First-principles data

According to MACE-MPA-0 (machine-learned potential), rutile tin(IV) oxide (P4$_{2}$/mnm) ((100) in-plane biaxial strain of -1.5%) has a total energy per atom referenced to zero strain of 4.482 meV/atom and a mean in-plane normal stress in the tension-positive convention of -3.825 GPa.
According to DFT-LDA, orthorhombic CsNa$_{5}$As$_{2}$ (Immm) has a formation energy from the elements of -0.5 eV/atom.
At the vdW-DF2 level, monoclinic SrPb$_{5}$Se$_{6}$ (C2/m) (using the SrCa$_{5}$Se$_{6}$ cell parameters) shows a calculated direct gap E$_{g}$,dir of 0.978 eV.
According to r2SCAN meta-GGA, tetragonal WRu$_{3}$CoSi$_{5}$ (P4mm) ((001) in-plane biaxial strain of -2.4%) has a V/N of 12 A^3/atom.
According to r2SCAN meta-GGA, cubic KZnCl$_{3}$ (Pm-3m) has a shear modulus (VRH average) of 20.92 GPa, a Young's modulus (Voigt–Reuss–Hill average) of 53.88 GPa, a C11 of 67.57 GPa, a C12 of 29.61 GPa and a C44 of 22.33 GPa.
According to HSE06 hybrid DFT, tetragonal CrPt$_{2}$Cd (P4/mmm) has a formation energy from the elements of -0.4 eV/atom.
According to SevenNet-0 (machine-learned potential), NiAs-type palladium monotelluride (strained +1.5% in shear between [1-100] and [0001]) has a lowest zone-center optical phonon frequency (negative if imaginary) of 46.17 cm-1.
At the r2SCAN meta-GGA level, rhombohedral CuGeF$_{6}$ (R-3) shows a magnetic moment per atom of 0.1 μ_B/atom.
At the DFT (PBEsol) level, NbMoCo (P3m1) shows a formation energy from the elements of 0.3 eV/atom.
According to mBJ, monoclinic Ga$_{2}$Al$_{3}$AsSb$_{4}$ (Cm) (under uniaxial strain of +2% in the [010] direction, other dimensions fixed) has a reciprocal of the direction-averaged inverse hole effective mass of 0.184 m0.
At the DFT-LDA level, hexagonal VPd$_{3}$ (P6$_{3}$/mmc) shows a density of states N(E) averaged over approximately E$_{F}$ ± 0.2 eV of 1.073 states/eV per atom, a maximum spin magnetic moment on a single atom of 0.003 μB and a spin polarization near the Fermi level of 25.10 %.
According to HISS, C40 titanium disilicide ((10-10) in-plane biaxial strain of -2%) has a V/N of 13 A^3/atom. As measured, unstrained TiSi2 (Fddd) has a volume of 14.14 Å³/atom (diffraction).
At the r2SCAN meta-GGA level, monoclinic Sc$_{2}$InGaN$_{4}$ (Pm) shows an E − E(Amm2 ordering) of -14.43 meV/atom.
According to MACE-MPA-0 (machine-learned potential), hexagonal LaCo$_{3}$CuC (P6/mmm) has a formation energy from the elements of -0.1 eV/atom.
According to r2SCAN meta-GGA, monoclinic SrMgO$_{4}$ (C2) ((100) in-plane biaxial strain of +1.5%) has a strong optical absorption onset E$_{onset}$ at 10 μm⁻¹ of 4.023 eV, a reflectivity R(λ = 589 nm) of 8.730 %, a n at 589 nm of 1.839, a 589 nm extinction coefficient of 0.000, a n at 193 nm of 1.995 and a 193 nm extinction coefficient of 0.141.
At the MACE-MPA-0 (machine-learned potential) level, trigonal K$_{2}$BaMnV$_{2}$O$_{8}$ (P-3m1) ((11-20) in-plane biaxial strain of -1%) shows a total energy per atom referenced to zero strain of 1.105 meV/atom and a mean in-plane normal stress in the tension-positive convention of -1.160 GPa.
At the r2SCAN meta-GGA level, Au1 N4 Sr8 (R3̄m) (strained +1.2% in shear between [112̄0] and [0001]) shows a nearest-neighbor distance averaged over all atoms of 2.649 Å, a d$_{min}$(Sr–first shell) of 2.604 Å and a longest Sr–neighbour distance in the first coordination sphere of 2.621 Å.
At the DFT (PBEsol) level, orthorhombic Ta$_{2}$NiPt (Pmm2) (under 2 GPa pressure) shows a density of states N(E) averaged over approximately E$_{F}$ ± 0.2 eV of 0.957 states/eV per atom and a mean magnitude of the group velocity on the Fermi surface of 3.224 10⁵ m/s.
According to HSEsol, hexagonal MgZnGa (P6$_{3}$/mmc) has a V/N of 17 A^3/atom.
According to HSE12s, cubic SFWO (Fm-3m) (alternating spin-up and spin-down (111) planes) (remark: doubtful: the run may have ended in a false, metastable or unconverged electronic or spin state) has a calculated energy band gap of 2.9 eV.
According to DFT-LDA, rhombohedral Ba$_{2}$CoAu (R3m) has a magnetic moment per atom of 0.3 μ_B/atom.
At the r2SCAN meta-GGA level, Hf2GaN (R-3m) (-0.5% uniaxial strain along [11-20]) shows a V/N of 15 A^3/atom.
According to HSE06+D3, C6H4S4 (P-1) (at 4.5 GPa) has a calculated direct gap E$_{g}$,dir of 2.266 eV and a reciprocal of the direction-averaged inverse hole effective mass of 1.623 m0.
At the r2SCAN+D3(BJ) level, orthorhombic W$_{3}$ZrS$_{6}$Te$_{2}$ (Imm2) (+1% uniaxial strain parallel to [001]) shows a density of states N(E) averaged over approximately E$_{F}$ ± 0.4 eV of 0.366 states/eV per atom, a total energy per atom referenced to zero strain of 1.055 meV/atom and a tension-positive uniaxial stress of 1.659 GPa.
At the PET-OMat-S (machine-learned potential) level, Ag7Au2Sn3 (P3m1) shows a V/N of 20 A^3/atom.
According to rev-vdW-DF2, monoclinic ruthenium tetraoxide (C2/c) ((100) in-plane biaxial strain of -1%) has a calculated direct gap E$_{g}$,dir of 2.374 eV.
According to DFT (PBEsol), rhombohedral Cd$_{4}$Sn$_{3}$Se$_{2}$Te$_{5}$ (R3m) has a mass per unit volume of 6.964 g/cm^3, a nearest-neighbor distance averaged over all atoms of 2.979 Å, a lattice parameter a of 4.258 Å, a lattice parameter c of 72.99 Å and a mean bond length between the Cd site and its 6 nearest neighbours of 2.961 Å.
At the r2SCAN+rVV10 level, tetragonal cesium tetrabromomanganate (I4/mmm) (remark: not the ground state) shows an electron effective mass of 1.15 m0.
At the DFT (PBEsol) level, tetragonal SrAg$_{2}$SnSe$_{4}$ (I-42m) (using the CaAg$_{2}$SnSe$_{4}$ cell parameters) shows a calculated energy band gap of 0.6 eV.
According to r2SCAN+rVV10, monoclinic Ta$_{2}$CrFeRu$_{2}$ (C2/m) (+4.5% uniaxial strain parallel to [100]) (remark: doubtful) has a density of states N(E) averaged over approximately E$_{F}$ ± 0.2 eV of 1.098 states/eV per atom, a spin polarization near the Fermi level of -14.89 % and a maximum spin magnetic moment on a single atom of 2.580 μB.
At the HSE03 level, L10 titanium monoaluminide (strained +1.5% in shear between [110] and [001]) shows a calculated energy band gap of 0.0 eV. In experiments on unstrained TiAl (phase not stated), the band gap is 0 eV (metallic, no gap).
According to PBEsol+DMFT, tetragonal VFe$_{2}$Ni$_{3}$ (P4/mmm) has a highest long-lived on-site d-electron moment in the paramagnetic (PM) phase of 2.078 μB and a largest unscreened (instantaneous) d-shell local moment of 2.505 μB.